| crystal | symmetry | case | theory | volume [Å³ per atom] | observed |
|---|---|---|---|---|---|
| RbU<sub>2</sub>Se<sub>6</sub> | No. 71 | - | r²SCAN | 28.8 | - |
| CaCu3Fe4O12 | Im-3 | - | r²SCAN | 9.5 | - |
| ScNi4B | P6/mmm | - | PBE | 11.8 | - |
| PrBS<sub>3</sub> | No. 15 | - | r²SCAN | 23.3 | PrBS3 (Pna21): volume = 20.15 Å³/atom (295 K, diffraction) |
| Li3AgNb2O4 | R-3m | - | r²SCAN | 11.0 | - |
| Na<sub>2</sub>BaSi<sub>2</sub>N<sub>4</sub> | No. 5 | - | HSE06 | 15.4 | - |
| Ta3Co2Si3 | Cmcm | - | PBE | 13.9 | - |
| GdHf<sub>2</sub>TaB<sub>6</sub> | No. 6 | - | r²SCAN | 12.0 | - |
| Lu6MnGe2 | P-62m | - | r²SCAN | 23.7 | - |
| Fe<sub>7</sub>Ge<sub>4</sub>O<sub>16</sub> | No. 10 | - | r2SCAN+U | 10.8 | - |
| Sr<sub>2</sub>Pd<sub>2</sub>Al | No. 43 | - | r²SCAN | 24.7 | volume = 24.52 Å³/atom (293 K, diffraction) |
| La3As4 | I-43d | - | PBEsol | 25.4 | - |
| MnTcO<sub>3</sub> | No. 2 | - | r2SCAN+U | 11.2 | - |
| Cs<sub>2</sub>Co<sub>2</sub>O<sub>5</sub> | No. 66 | - | r2SCAN+rVV10 | 19.3 | - |
| CaBeF4 | I41/a | - | r²SCAN | 10.8 | - |
| U<sub>2</sub>Ge<sub>3</sub>Si<sub>3</sub> | No. 47 | - | r²SCAN | 17.6 | - |
| CsBiFe2O5 | P4/mmm | - | r2SCAN+rVV10 | 13.4 | - |
| Sr<sub>4</sub>Cr<sub>5</sub>O<sub>9</sub> | No. 65 | - | r2SCAN+rVV10 | 13.3 | - |
| RhSbS4 | I41md | - | r²SCAN | 20.3 | - |
| LaEr<sub>3</sub>CO<sub>4</sub> | No. 36 | - | PBE | 15.0 | - |
| potassium iron disulfide | No. 15 | - | r²SCAN | 25.0 | volume = 24.80 Å³/atom (diffraction) |
| Al2VO3(OH)3 | P212121 | - | r2SCAN+U+rVV10 | 7.4 | - |
| K<sub>2</sub>ZnGeTe<sub>4</sub> | No. 5 | - | r²SCAN | 36.2 | - |
| YAgSb<sub>2</sub> | No. 129 | - | r²SCAN | 24.6 | - |
| silver tetrafluoroaurate | No. 140 | - | HSE06 | 15.8 | volume = 15.12 Å³/atom (diffraction) |
| CaMg3GeN4 | Cm | - | r²SCAN | 12.8 | - |
| Y(CN2)I | P21/m | - | r2SCAN+rVV10 | 21.1 | - |
| CdI2-type vanadous chloride | No. 164 | - | r2SCAN+U+rVV10 | 21.5 | - |
| nickel beryllide | No. 198 | - | r²SCAN | 9.0 | - |
| strontium metavanadate | No. 12 | ISPIN = 1 | r²SCAN | 14.4 | SrV2O6 (Pnma): volume = 12.49 Å³/atom (diffraction) |
| Cu<sub>5</sub>Ti<sub>2</sub>I<sub>13</sub> | No. 1 | - | r²SCAN | 32.0 | - |
| LiLu<sub>2</sub>NbO<sub>6</sub> | No. 146 | - | r2SCANh | 12.5 | - |